Computed values

Hf5TaN6 (P2/m) by PET-OMat-S (machine-learned potential) => incompressibility 268 GPa
antifluorite Mg2Sn (Fm-3m) by PBEsol => incompressibility 44 GPa; vs experiment: bulk modulus = 41 GPa
InGaSb2 (P3m1) by LDA => incompressibility 50 GPa
NbTaC2 (P-6m2) by PET-MAD-S 1.6 (machine-learned potential) => incompressibility 245 GPa
Al4P3As (Amm2) by r2SCAN => incompressibility 87 GPa
cubic TiS2 by PBE+D3(BJ) => incompressibility 56 GPa; vs experiment: TiS2 (P-3m1): bulk modulus = 45.9 GPa (by x-ray diffraction under pressure)
In4PSb3 (Pmm2) by PET-OMAD-S (machine-learned potential) => incompressibility 46 GPa
TaTi2C2Si (P6_3mc) by PET-MAD-S 1.6 (machine-learned potential) => incompressibility 185 GPa
Ge7C (P-43m) by MACE-MPA-0 (machine-learned potential) => incompressibility 78 GPa
Ti3CN2 (C2/m), C2/m order by GFN1-xTB (tight binding) => incompressibility 247 GPa
AgMo (R-3m) by MACE-MPA-0 (machine-learned potential) => incompressibility 149 GPa
S (P3_221) by PBEsol => incompressibility 16 GPa; vs experiment: S (Fddd): bulk modulus = 7.8 GPa (298 K)
B1 AlN by r2SCAN => incompressibility 278 GPa; vs experiment: bulk modulus = 221 GPa (rocksalt)
B2 MgAg (Pm-3m), on the lattice of AgCd by PBEsol+D3(BJ) => incompressibility 71 GPa; vs experiment: unstrained MgAg (beta', Pm-3m): bulk modulus = 66.2 GPa (single crystal, 250 K, from single-crystal elastic constants)
Hf3S4Se2 (P3m1) by PET-MAD-S 1.6+D3(BJ) (machine-learned potential) => incompressibility 32 GPa
OsMgO3 (R-3) by SevenNet-l3i5 (machine-learned potential) (remark: doubtful: it relaxed to a cell whose proportions differ from the given one's by over 8%) => incompressibility 138 GPa